Computed values

We ran PBE0 on the tungsten boride W5B21 in P63/m, hexagonal and found that its compression modulus is 305 GPa.
We ran LDA on the strontium gold silicide SrAuSi3 in I4mm, tetragonal and found that its a is 4.361 angstrom and its length of lattice vector c is 9.767 angstrom. In experiments on it, a = 4.409, c = 9.947 Å.